Computed values

Compound, Space group, System, experiment, Functional, Remark, Result
cubic molybdenum (Mo), "Im-3m, cubic", -, "plasma energy = 7.5 eV; Mo (Im-3m): product of resistivity and mean free path = 6.2 10⁻¹⁶ Ω m² (film, 295 K, by Fuchs' model, Fuchs-Sondheimer fit of resistivity against thickness)", GGA-PBE, -, electronic density of states near the Fermi level (within about 0.4 eV) 0.663 states/eV per atom; ħω_p (directional average) 8.827 eV; orientationally averaged ρλ figure of merit 5.867 10⁻¹⁶ Ω m²
monoclinic HfSn3Se4S4, "Cm, monoclinic", 2 + 2 superlattice, -, PBE+D3(BJ), doubtful, electronic density of states near the Fermi level (within about 0.4 eV) 0.122 states/eV per atom
hexagonal ordered CdTe0.5Se0.5, "P6_3mc, hexagonal", -, -, r²SCAN+rVV10, doubtful: it includes the strain energy of another functional's geometry, E_form -0.59 eV per atom
B3 aluminium phosphide, -, -, -, MACE-MPA-0+D3(BJ) (machine-learned potential), -, GH 43.71 GPa; E_VRH 114.7 GPa; elastic stiffness constant C11 135.4 GPa; elastic stiffness constant C12 84.99 GPa; elastic stiffness constant C44 63.22 GPa; polycrystalline Poisson's ratio ν (Hill average) 0.312
ZrSSe, -, "nanosheet, two layers, turned 180°, Se over S", -, HSE06, doubtful, ionization energy 6.07 eV
tetragonal CoPtSi2, "P4mm, tetragonal", -, -, WC, doubtful, electronic density of states near the Fermi level (within about 0.4 eV) 0.480 states/eV per atom
MoSTe, -, "nanosheet, two layers, parallel, S over Te", -, HSE06, -, computed minimum direct band gap 0.728 eV
orthorhombic Li2HfTa, "Pmm2, orthorhombic", -, -, MS2, -, electronic density of states near the Fermi level (within about 0.4 eV) 0.653 states/eV per atom
ZrMoN2, P-6m2, -, -, WC, -, computed energy gap 0.00 eV
BiSbSe3, -, nanosheet, -, r²SCAN+rVV10, doubtful: it includes the strain energy of another functional's geometry, E_form -0.30 eV per atom
WSeTe, -, sheet, -, HSE06@PBE, -, computed energy gap 1.93 eV
zincblende indium(III) antimonide, "F-43m, cubic", -, "shear modulus = 23 GPa (isotropic average), Young's modulus = 61.9 GPa (zincblende, isotropic polycrystal average), C11 = 67.2 GPa (single crystal, 298 K, adiabatic), C12 = 37.4 GPa (cubic), C44 = 30.2 GPa (ZnS type, single crystal, adiabatic), Poisson's ratio = 0.27 (sphalerite)", AM05, doubtful, GH 21.01 GPa; E_VRH 53.95 GPa; elastic stiffness constant C11 60.82 GPa; elastic stiffness constant C12 31.92 GPa; elastic stiffness constant C44 27.00 GPa; polycrystalline Poisson's ratio ν (Hill average) 0.284
orthorhombic ordered Hf0.5Ti0.5Ge, "Amm2, orthorhombic", -, -, GGA-PBEsol, -, atomic volume 17.0 Å3/atom
trigonal YAl2N3, "P-3m1, trigonal", -, -, PET-OMAD-S (machine-learned potential), -, atomic volume 10.2 Å3/atom
BiSbSTe2, -, nanosheet, -, HSE06, -, computed energy gap 1.25 eV
trigonal ordered Zn0.5Cd0.5Te, "P3m1, trigonal", 3 + 3 superlattice, -, GGA-PBE, -, computed energy gap 0.64 eV